Calculated properties

[HSE06@PBE] rock-salt CaSe (Fm-3m), (001) surface, 14.7 Å film: theoretical smallest direct gap = 3.204 eV; vs measured: bulk CaSe (NaCl structure, Fm-3m): smallest direct gap = 4.9 eV (2 K, at X)
[HSE06 hybrid DFT] anhydrite (CaSO4) (Cmcm), (001) surface, 7.0 Å film: theoretical smallest direct gap = 7.748 eV
[HSE06@PBE] scheelite-type zirconium germanate, (001) surface, 13.2 Å film: theoretical smallest direct gap = 5.962 eV
[PBE0@PBE] InGaO3 (R-3, no. 148), (0001) surface, 18.8 Å film: theoretical smallest direct gap = 4.027 eV; vs measured: bulk InGaO3 (β-Ga2O3 type, C2/m): band gap = 3.3 eV (approximate)
[DFT (PBEsol)] lonsdaleite-type tin, (0001) surface, 7.6 Å film, hydrogen-capped: theoretical smallest direct gap = 0.173 eV; vs measured: bulk Sn (Fd-3m): band gap = 0 eV (at an unstated temperature)
[DFT (PBE)] monoclinic yttrium niobate, (010) surface, 16.4 Å film: theoretical smallest direct gap = 3.316 eV; vs measured: bulk YNbO4 (monoclinic fergusonite, C2/c): band gap = 4.55 eV (powder, UV-vis diffuse reflectance)
[DFT (PBEsol)] Ba2LaNbO6 (C2/m), (010) surface, 12.1 Å film: theoretical smallest direct gap = 2.631 eV
[HSE06 hybrid DFT] ZnGeN2 (R3m): theoretical smallest direct gap = 0.272 eV; vs measured: ZnGeN2 (Pna21): band gap = 3.4 eV (photoluminescence)
[HSE06@PBE] Na2LiGaAs2 (Cmce, no. 64): theoretical smallest direct gap = 1.283 eV
[DFT-LDA] α-cristobalite silica: theoretical smallest direct gap = 5.313 eV; vs measured: SiO2 (P42/mnm): optical gap = 8.75 eV (single crystal, 290 K, optical absorption threshold)
[r2SCAN+rVV10] LaYGeI2 (R3m), sheet, 2 layers: theoretical smallest direct gap = 0.471 eV
[DFT (PBEsol)] Pb2SnCd2S5 (R3m), (11-20) surface, 8.0 Å film: theoretical smallest direct gap = 1.328 eV